DFT results

Pt5Cu4As (space group P-1, #2)
functional: r2SCAN
magnetic moment per atom: 0.0 μB per atom

Zr3B4S (space group R-3m)
functional: PBE
bulk elastic modulus: 199 GPa

ReNCl2F3 (space group P-1, #2)
functional: r2SCAN
enthalpy of formation: -1.4 eV per atom

Na5LiAs2 (space group Pmmn, #59)
functional: PBE
density: 2.37 g/cc
formation energy ΔEcp relative to the most competing phases: 11 meV per atom
cohesive energy per atom: 2.08 eV per atom

La2Co2O3Se2 (space group I4/mmm, #139)
functional: r2SCAN
atomic volume: 17 Å^3/atom
experiment: volume 16.84 Å³/atom (300 K, diffraction)

UCoAs2 (space group P4/nmm, #129)
functional: PBE
density: 10.48 g/cc
formation energy ΔEcp relative to the most competing phases: 21 meV per atom
cohesive energy per atom: 4.88 eV per atom
density of states at the Fermi level: 1.44 per eV per atom

YNi5 (space group F-43m, #216), NSP calculation
functional: PBE
calculated Eg: 0.0 eV
experiment: YNi5 (Haucke compound, P6/mmm): band gap 0 eV (a metal, no gap)

MnTe (space group P4/nmm)
functional: r2SCAN+rVV10
calculated direct band gap: 1.76 eV
experiment: MnTe (NiAs type, P63/mmc): smallest direct gap 1.3 eV (approximate)

LiBeN (space group P-6m2, #187)
functional: HSE06
calculated Eg: 2.3 eV

CsBaCl3 (space group P4/nmm, #129)
functional: r2SCAN+rVV10
magnetic moment per atom: 0.0 μB per atom

Ba3SrTi2Re2O12 (space group P63/mmc, #194)
functional: r2SCAN
enthalpy of formation: -2.9 eV per atom

TlYSe2 (space group P63/mmc, #194)
functional: LDA
atomic volume: 27 Å^3/atom

NaGaH3 (space group P21/c, #14)
functional: r2SCAN
density: 2.24 g/cc
formation energy ΔEcp relative to the most competing phases: 8 meV per atom
cohesive energy per atom: 2.36 eV per atom

Ni2Mn3O8 (space group R-3m, #166)
functional: r2SCAN
enthalpy of formation: -1.7 eV per atom

La3(CN2)4I (space group P21/m, #11)
functional: r2SCAN+rVV10
magnetic moment per atom: 0.0 μB per atom

LiAcTc2O6 (space group R-3, #148)
functional: r2SCAN
atomic volume: 12 Å^3/atom

MnBe2 (space group P63/mmc), double counting: fixed, kelvin: 600
functional: PBEsol+DMFT at 600 K with a fixed double counting, paramagnetic
calculated paramagnetic-phase band gap from dynamical mean-field theory: 0.0 eV
effective mass enhancement from dynamical mean-field theory: 2.8
DMFT electronic specific heat coefficient per formula unit: 17.1 mJ/(mol K²)
largest screened local moment along one axis from paramagnetic DMFT: 1.4 μB
maximum root-mean-square z component of the instantaneous local moment in DMFT: 2.39 μB

Ni8PbBi (space group Cm, #8)
functional: r2SCAN+rVV10
remark: the magnetic order is undecided
magnetic moment per atom: 0.5 μB per atom

Na5LiSbP (space group P-6m2, #187)
functional: a fit to the RPA's screening (on r2SCAN's bands)
screening parameter: 1.00 Å⁻¹

Ti3B5C (space group P-62m, #189)
functional: r2SCAN
enthalpy of formation: -0.9 eV per atom

ScTi2Rh4Sb (space group P4/mmm, #123)
functional: r2SCAN
magnetic moment per atom: 0.0 μB per atom

Rb2Te5 (space group C2/m, #12)
functional: r2SCAN+rVV10
calculated Eg: 0.5 eV

Mn2PbSb (space group P-6m2, #187)
functional: r2SCAN
atomic volume: 22 Å^3/atom

CePtIn (space group Pnma, #62)
functional: PBE
enthalpy of formation: -0.9 eV per atom